At the OFR2 level, Pt₂AuSn₄ [R3̄m] shows a formation energy of -0.42 eV/atom.
At the AM05 level, CdAl₂O₄ (cadmium aluminate) [P2₁/m] (remark: doubtful: it includes the strain energy of another functional's geometry) shows a formation energy of -2.42 eV/atom. When CdAl2O4 (Fd-3m) is measured, the formation enthalpy is -1917 kJ/mol, or -2.838 eV/atom (298 K, Kubaschewski's thermochemical tables).